Simulation summary

HSE06 run on BaSr2ONF (Pnma) finished: calculated band gap = 2.57 eV
r²SCAN run on GeAs (R-3m) finished: density = 5.40 g/cm3, ΔE vs. competing phases = 131 meV atom⁻¹, cohesive energy = 3.30 eV per atom, density of states at the Fermi level = 0.25 per eV per atom [experiment: GeAs (tetragonal high-pressure phase (distorted NaCl), quenched, I4mm): density 6.1 g/cm³ (X-ray density)]
G0W0 with spin-orbit coupling run on Mg₄PoSe₃ (R3m) finished: calculated band gap = 1.56 eV
r2SCAN+U run on infinite-layer FeSrO₂ finished: largest local moment = 3.38 Bohr magnetons, saturation magnetisation μ_0M_s = 0.00 T, min(E_non-FM) − EFM = -130 meV per magnetic atom [experiment: ordered moment 3.6 μB (for Fe, at 10 K, by neutron diffraction, on a powder)]
r²SCAN run on SrLaCuZnSi2 (P3m1) finished: average energy of a set of vacancies = 1.91 eV
r²SCAN run on Ga₄MoZr (C2/m) finished: cell volume per atom = 16.4 Å^3/atom
r2SCAN+rVV10 run on AgMg2GaSe4 (I-42m) finished: cell volume per atom = 25.3 Å^3/atom
r2SCAN+rVV10 run on La2YMgSiN5 (P-1) finished: shear modulus G = 78 GPa, modulus of elasticity in tension = 197 GPa
r2SCAN+rVV10 run on BiLa₃N (Pm-3m) finished: density = 8.04 g/cm3, cohesive energy = 5.19 eV per atom, density of states at the Fermi level = 0.79 per eV per atom
r²SCAN run on IrCoBi₂Se₂ (P2₁), (102) surface plane (remark: on (102), nearest to Ir) finished: ΔE‡_diss from H₂(g) (r²SCAN) = 0.02 eV
r²SCAN run on Al₈Be₄Mg₄LaSr₂NaN₁₆ (I-4), non-spin-polarized finished: density = 3.76 g/cm3, cohesive energy = 5.04 eV per atom
r2SCAN0 run on Ca₂Sr₄Ba₂CsH₅S₆ (I4/mmm) finished: formation energy = -1.73 eV per atom
r²SCAN run on NaLaGd6Zr2N10 (P-6m2) (remark: the magnetic order is undecided) finished: largest local moment = 6.92 Bohr magnetons, saturation magnetisation μ_0M_s = 1.64 T, min(E_non-FM) − EFM = 0.0 meV per magnetic atom
r²SCAN run on GeIr2O6 (P42/mnm) finished: formation energy = -1.19 eV per atom
r2SCAN+rVV10 run on Ga₈CuLi₇S₁₆ (P-4) finished: calculated band gap = 2.49 eV
r²SCAN run on Hf₁₂C₈As₅ (P-6m2) finished: formation energy = -1.03 eV per atom